In the lab, AgCs2SbCl6 (Fm-3m) shows a = 10.664 Å (single crystal, 213 K, single-crystal X-ray diffraction). According to revTPSS, AgCs2SbCl6 double perovskite has an a of 10.743 Å.

At the HSE06 + SOC level, Ba2P7Cl (P21/m) shows a Seebeck coefficient at zero doping and T = 900 K of 84 μV K⁻¹.

According to DFT-r2SCAN, Ga5Ir6Mg (Cmmm) has a quadrupole asymmetry parameter for magnesium of 0.04.

At the DFT-r2SCAN level, RhCoSr2O5 (Cmc21) shows a minimum magnon velocity v_min of 0.82 km/s.

According to DFT-r2SCAN, Ir-193 Moessbauer spectrometry of IrSm3 (Pnma) has a quadrupole splitting ΔEQ of Ir of 3.47 mm/s, a Vzz at the Ir nucleus of 21.1 ×10²¹ V/m² and a quadrupole asymmetry parameter for iridium of 0.64.

At the DFT-r2SCAN level, SiC (P3m1) shows a hole Fröhlich parameter αh of 0.596, a polaronic binding energy of a hole of 73 meV and a polaronic hole mass of 1.2 m0.

At the DFT-r2SCAN level, Ir3Mn2La (P6/mmm) shows an E_above_hull of 55 meV atom⁻¹.

According to DFT-r2SCAN, AuY4O7 (C2/m) has a Vzz at the Au nucleus of 50.8 ×10²¹ V/m², a quadrupole asymmetry parameter for gold of 0.09, an absolute value of eQV_zz/h at the gold nucleus of 672 MHz and a highest-frequency Au NQR line of 336 MHz.

At the r2SCAN+rVV10 level, Hf(10-10)/ML SnSe (remark: the sheet didn't stay whole) shows a monolayer–substrate separation of 1.682 Å.

At the HSE06 + SOC level, conduction-band electrons in Cu2YLaO2S2 (P4mm) shows a maximum S²σ/τ at 300 K for abs(S) ≥ 100 μV/K of 2.7 ×10¹⁰ W/(m K² s) and a maximum S²σ/τ at 600 K for abs(S) ≥ 100 μV/K of 8.0 ×10¹⁰ W/(m K² s).

According to DFT-r2SCAN, a-As15Te33Se26S26 (at.%) has a static relative permittivity of 13.734.

At the DFT-r2SCAN level, PtZrBa (P4/nmm) shows a Vzz at the Pt nucleus of -10.5 ×10²¹ V/m² and a quadrupole asymmetry parameter for platinum of 0.00.

At the r2SCAN + SOC level, Ti2MnO5 (C2/c) shows a magneto-crystalline anisotropy energy density K_MCA of 0.046 MJ/m³ and an E_MCA of 0.025 meV per magnetic atom.

According to DFT-r2SCAN, the 193Ir Mössbauer spectrum of Fe3Ni6Ir (P21/m) has a quadrupole splitting ΔEQ of Ir of -0.80 mm/s, a Vzz at the Ir nucleus of -5.00 ×10²¹ V/m² and a quadrupole asymmetry parameter for iridium of 0.52.

According to r2SCAN + SOC, ZnV4C2Sb (P-6m2) has a magneto-crystalline anisotropy energy density K_MCA of 0.0011 MJ/m³ and an E_MCA of 0.0002 meV per magnetic atom.

At the DFT-r2SCAN level, the 197Au Mössbauer spectrum of Sc2PtAu (Pmc21) shows a quadrupole splitting ΔEQ of Au of -2.36 mm/s, a Vzz at the Au nucleus of -20.0 ×10²¹ V/m² and a quadrupole asymmetry parameter for gold of 0.86.